C13H17Cl2NO (space group P2_1) was studied in r2SCAN+rVV10 shifted to the HSE06 gap, where its refractive index at 589 nm in a direction 23° from the a axis equals 1.62, its n(589 nm) at 10° from c equals 1.78 and its RI at 589 nm (along b) equals 1.80.

Bi2AmO4Br (space group P4/mmm) was studied in r²SCAN, where its free-carrier plasma frequency equals 0.59 eV, its rms band velocity at the Fermi level equals 1.85 ×10⁵ m/s, its resistivity–mean free path product (ρλ) equals 522 ×10⁻¹⁶ Ω m², its lowest plasma frequency ω_p equals 0.43 eV, its ω_p,max equals 0.66 eV and its best-axis ρλ equals 426 ×10⁻¹⁶ Ω m².

V2RhPt8 (space group C2/m) was studied in r²SCAN, where its (ρλ)_max (worst transport axis) equals 16.0 ×10⁻¹⁶ Ω m² and its degree of spin polarization of the current equals 20 %.

CoRuZnGe (space group F-43m) was studied in r²SCAN, where its mean Co Bader volume equals 11.3 Å³, its mean Ru Bader volume equals 15.9 Å³, its mean Zn Bader volume equals 10.2 Å³ and its mean Ge Bader volume equals 12.8 Å³.

Within r2SCAN+rVV10, C8H7KO2S (space group P2_1/c) is found to have an elastic tensor component C44 of 7.4 GPa, an elastic tensor component C55 of 9.6 GPa, an elastic tensor component C66 of 3.6 GPa, an elastic tensor component C15 of -2.9 GPa, an elastic tensor component C25 of -0.4 GPa and an elastic tensor component C35 of -0.7 GPa.

AuSe2O5 (space group C2/c) was studied in r2SCAN+rVV10, where its electron effective mass m_e* at 4° from the (001) normal equals 1.6 m_0, its electron effective mass at 4° from the a axis equals 3.9 m_0 and its electron effective mass along the b axis equals 8.9 m_0.

α-cobalt orthosilicate was studied in r2SCAN+U, where its bulk-to-shear modulus ratio equals 2.39, its P-wave velocity V_P equals 7.01 km/s, its S-wave velocity V_S equals 3.63 km/s, its Debye velocity equals 4.07 km/s, its θ_Debye equals 551 K and its κ_min equals 1.6 W m⁻¹ K⁻¹. In the lab, Co2SiO4 (Pnma) shows a longitudinal speed of sound of 7 km/s (300 K, isotropic average from elastic moduli), a transverse speed of sound of 3.621 km/s (300 K, isotropic average from elastic moduli), a mean speed of sound of 4.039 km/s (measured elastic constants) and a Debye temperature of 548 K (single crystal, from elastic constants, mean sound speed from measured single-crystal elastic constants).

BaCuAl (space group P4/nmm) was studied in r2SCAN+rVV10, where its bare Drude plasma energy equals 3.98 eV, its minimum unscreened ħω_p over polarizations equals 2.07 eV, its energy of the lowest plasmon mode equals 9.52 eV, its quasi-static Q_LSPR (−ε_1/ε_2) at 633 nm equals 0.65, its α_s (opaque sample) equals 40 % and its luminous transmittance of a 10 nm thick film equals 42 %.

La2Ir4Ga3Ge (space group P-4m2) was studied in r²SCAN, where its calculated bandgap energy equals 0.0 eV.

Ba2CoInO5 (space group P2_1) was studied in r2SCAN+U, where its magnetic moment per atom equals 0.0 μ_B/atom.

Within r²SCAN, CrFe2B4 (space group Immm) is found to have a cell volume per atom of 8 Å^3/atom.

Sr2PdAu3As4 (space group P-4m2) was studied in r²SCAN, where its volume-normalised absorption cross-section of a small spherical particle in water over 400–700 nm equals 21 μm²/μm³ and its volume-normalised absorption cross-section of a small spherical particle in water over 700–1350 nm equals 8.4 μm²/μm³.